crystal, symmetry, case, experiment, functional, volume [Å³ per atom]
Bi3Se4, "R-3m, rhombohedral", uniaxial strain ε = +1.6% along [1-100], unstrained Bi3Se4 (R-3m): volume 29.67 Å³/atom (diffraction), GFN1-xTB (tight binding), 26.0
Fe, "I4/mmm, tetragonal", -, Fe (Im-3m): volume 11.78 Å³/atom (diffraction), DFT (PBEsol), 10.2
In2GaAlO6, "Cm, monoclinic", -, -, MACE-MPA-0+D3(BJ) (machine-learned potential), 11.8
Hf3NbTi2C6, "C2/m, monoclinic", +0.5% biaxial strain parallel to (001), -, PET-MAD-S 1.6 (machine-learned potential), 11.6
Au2Bi, "P6_3/mmc, hexagonal", pressurized to 1 GPa, Au2Bi (Fd-3m) at ambient pressure: volume 20.87 Å³/atom (diffraction), SevenNet-0 (machine-learned potential), 22.3
In4YAs3N8, "P3m1, trigonal", -, -, DFT (PBEsol), 15.3
GeScSbS4, "I-4m2, tetragonal", -, -, MACE-MPA-0 (machine-learned potential), 22.3
TlI-type AgCl, -, -, AgCl (Fm-3m): volume 21.33 Å³/atom (diffraction), DFT (PBEsol), 19.3
ordered MoS0.5Se1.5, "Imm2, orthorhombic", +1% biaxial strain parallel to (010), -, PET-OMAD-S+D3(BJ) (machine-learned potential), 18.4
Ga2AlAs3, "P-4m2, tetragonal", +3% biaxial strain parallel to (110), -, PET-MAD-S 1.6 (machine-learned potential), 23.6
alpha-quartz SiO2, "P3_221, trigonal", uniaxial strain ε = -1.5% along [1-100], unstrained SiO2 (P3121): volume 12.56 Å³/atom (diffraction), non-SCC DFTB (tight binding), 12.1
simple cubic Ge, -, -, "Ge (Fd-3m): volume 22.63 Å³/atom (298 K, diffraction)", DFT (r2SCAN), 19.2
AgLiCuS2, I-4m2, at 8 GPa, -, PET-OMat-S (machine-learned potential), 14.8
Ti3Nb2N5, "Immm, orthorhombic", +1% biaxial strain parallel to (001), -, DFT (PBEsol), 9.9
ZnAl2O4 spinel, -, -0.8% biaxial strain parallel to (001), unstrained ZnAl2O4 (Fd-3m): volume 9.44 Å³/atom (diffraction), rigid-ion Morse (force field), 9.3
Eu2Cu12P7, "P-3, trigonal", -, -, PBE+U, 14.7
ordered InP0.25As0.75, "R3m, rhombohedral", -, -, DFT (PBEsol), 27.5
CuSbTe2, "R-3m, rhombohedral", -, -, r2SCAN+SOC, 25.7
PdNi3Ge2Si2, Pm, +2% biaxial strain in the (001) plane, -, MACE-MPA-0 (machine-learned potential), 13.8
NbCoAl2, "P4/mmm, tetragonal", -, -, DFT (PBEsol), 14.1
TiGeO4, F-43m, at 3 GPa, -, DFT (r2SCAN), 22.1
FePt2Ni4, "R-3m, rhombohedral", -1.6% biaxial strain parallel to (0001), -, DFT (PBE), 12.5
Nb4VN5, "I4/mmm, tetragonal", +2% biaxial strain parallel to (100), -, DFT (PBEsol), 10.4
ordered Sc0.25Al0.75N, "Pm-3m, cubic", uniaxial strain ε = +2% along [110], -, DFT (PBEsol), 9.3